Calculated properties

Q: What does a learned potential, which relaxed it where DFT didn't give for hexagonal intermetallic LaHf$_3$Zn$_9$ (P6mm, No. 183)?
A: The average atomic volume at the MLIP-relaxed geometry is 17.56 Å3/atom, the formation energy after relaxation with a machine-learned potential only is -0.205 eV/atom and the energy above the hull after geometry optimization with a machine-learning force field alone is 70 meV/atom.

Q: What does PBE give for cubic intermetallic Fe$_7$Pt (Im$\bar{3}$m, No. 229)?
A: The mean atomic volume is 12.4 Å3/atom.

Task: estimate the PBE result for half-Heusler TbPdBi.
Answer: theoretical density 10.29 g/cm^3, energy above the convex hull of competing phases -139 meV/atom and DOS(E$_F$) 0.01 per eV per atom

Q: What does rev-vdW-DF2 give for orthorhombic lithium gallium selenide (LiGaSe$_2$) (Pmc2$_1$, No. 26)?
A: The magnetization M is 0.00 μB per atom.

Q: What does HSE06 give for CsKCu4P2 (R3m)?
A: The theoretical energy band gap is 2.32 eV.

Q: What does r2SCAN+U give for monoclinic cobalt tetrafluoride (CoF$_4$) (C2/c, No. 15)?
A: The formation energy from the elements is -1.67 eV/atom.

Task: estimate the PBE result for cubic intermetallic La$_4$Rh$_3$ (I$\bar{4}$3d, No. 220).
Answer: formation energy from the elements -0.68 eV/atom

Q: What does r2SCAN+rVV10 with independent particles and G0W0's gap, at long wavelengths give for AlSeCl (Pnnm) (gap: G0W0, wavelength: 589, thickness: 500)?
A: The long-wavelength refractive index (IPA) is 1.92 and the long-wavelength birefringence in the independent-particle approximation is 0.078.

Q: What does r2SCAN+rVV10 give for tetragonal EuHO (P4/nmm, No. 129)?
A: The formation energy from the elements is -1.86 eV/atom.

Task: estimate the r2SCAN result for tetragonal lead manganese sulfide (Pb$_3$MnS$_4$) (P4/nmm, No. 129).
Answer: formation energy from the elements -0.73 eV/atom

Q: What does HSE06 give for orthorhombic Cs$_2$BeB$_2$O$_5$ (Imm2, No. 44)?
A: The theoretical smallest valence-to-conduction band separation at the same k-point is 5.26 eV.

Q: What does r2SCAN+U give for orthorhombic lithium iron oxide (Li$_5$Fe$_3$O$_8$) (F222, No. 22)?
A: The theoretical density is 3.96 g/cm^3, the energy above the convex hull of competing phases is 19 meV/atom and the DOS(E$_F$) is 0.07 per eV per atom.

Q: What does r2SCAN give for hexagonal Hf$_2$N$_2$S (P6$_3$/mmc, No. 194)?
A: The mean atomic volume is 14.2 Å3/atom.

Task: estimate the r2SCAN result for orthorhombic magnesium beryllium nitride (Mg$_2$BeN$_2$) (Ibam, No. 72).
Answer: formation energy from the elements -0.90 eV/atom

Task: estimate the PBE force theorem, mean field result for rhombohedral iron chromium oxide (FeCrO$_3$) (R3c, No. 161) (transition: Néel).
Answer: mean-field Néel temperature from the magnetic force theorem 1239 K

Task: estimate the the Bethe-Salpeter equation (on r2SCAN's bands, from HSE06's gap) result for triclinic vanadium molybdenum oxide (V$_2$MoO$_8$) (P1, No. 1) (gap: HSE06).
Answer: excitation energy of the lowest bright exciton (using the HSE06 band gap) 3.03 eV

Q: What does PBE give for hexagonal intermetallic Ru$_2$Os$_3$IrZn$_2$ (P$\bar{6}$m2, No. 187) (ISPIN = 1)?
A: The theoretical energy band gap is 0.00 eV.

Measurements on ZnAl2S4 (spinel, Fd-3m) find a band gap of 3.42 eV.
Q: What does r2SCAN give for tetragonal zinc thioaluminate (ZnAl$_2$S$_4$) (P$\bar{4}$2c, No. 112)?
A: The theoretical energy band gap is 1.35 eV.

Q: What does r2SCAN give for CuP2O6 (C2/c)?
A: The mean atomic volume is 12.3 Å3/atom.

Q: What does r2SCAN+U+rVV10 give for Co2OI2 (I4/mmm)?
A: The formation energy from the elements is -0.54 eV/atom.

Q: What does diffusion Monte Carlo on cohesion (with LDA's fixed nodes) give for SeO2 (P42/mbc)?
A: The DMC cohesive energy is 3.26 eV/atom.

Q: What does r2SCAN+U give for monoclinic rubidium copper cobalt fluoride (RbCuCoF$_7$) (Pm, No. 6)?
A: The mean atomic volume is 13.5 Å3/atom.

Q: What does r2SCAN give for orthorhombic intermetallic LaRhAl$_4$ (Pmma, No. 51) (ISPIN = 1)?
A: The mean atomic volume is 19.1 Å3/atom.

Experimentally, Ca2SiO4 (Pnma) has a volume of 13.81 Å³/atom (diffraction).
Task: estimate the HSE06 result for calcio-olivine (dicalcium silicate).
Answer: mean atomic volume 13.8 Å3/atom

Task: estimate the r2SCAN result for orthorhombic Ni$_2$SiP (Pmn2$_1$, No. 31).
Answer: theoretical density 6.11 g/cm^3, energy above the convex hull of competing phases 43 meV/atom, energy of cohesion 4.78 eV/atom and DOS(E$_F$) 0.44 per eV per atom

As measured, TlInS2 (layered, C2/c) has a smallest direct gap of 2.58 eV (10 K, absorption and reflection spectroscopy).
Q: What does r2SCANh give for TlSe-type thallium indium disulfide (I4/mcm, No. 140)?
A: The theoretical smallest valence-to-conduction band separation at the same k-point is 1.69 eV and the theoretical density is 6.11 g/cm^3.

Q: What does r2SCAN+rVV10 give for orthorhombic LaLuSeS$_2$ (Cmc2$_1$, No. 36)?
A: The magnetization M is 0.00 μB per atom.

Q: What does r2SCAN give for monoclinic Na$_2$MgSiO$_4$ (Pc, No. 7)?
A: The theoretical density is 2.68 g/cm^3, the energy above the convex hull of competing phases is -9 meV/atom and the energy of cohesion is 5.16 eV/atom.

Task: estimate the r2SCAN+rVV10 result for CsSnF3 (Cmcm).
Answer: magnetization M 0.00 μB per atom

Task: estimate the r2SCAN fit to orders result for MnSiN2 (P41212) (transition: Néel).
Answer: Néel temperature in the mean-field approximation from a fit to the energies of magnetic configurations 753 K, θ$_{CW}$ (fit to energies of magnetic configurations) -1138 K, magnon bandwidth W from a fit to the energies of magnetic configurations 89 meV and magnon speed from a fit to the energies of magnetic configurations 22.0 km/s

Task: estimate the r2SCAN result for tetragonal barium zinc nitride (Ba$_2$ZnN$_2$) (I4/mmm, No. 139).
Answer: theoretical smallest valence-to-conduction band separation at the same k-point 0.77 eV

Task: estimate the r2SCAN+rVV10 result for orthorhombic ordered Cd$_{0.5}$Zn$_{0.5}$Cl$_2$ (Imma, No. 74).
Answer: mean atomic volume 23.4 Å3/atom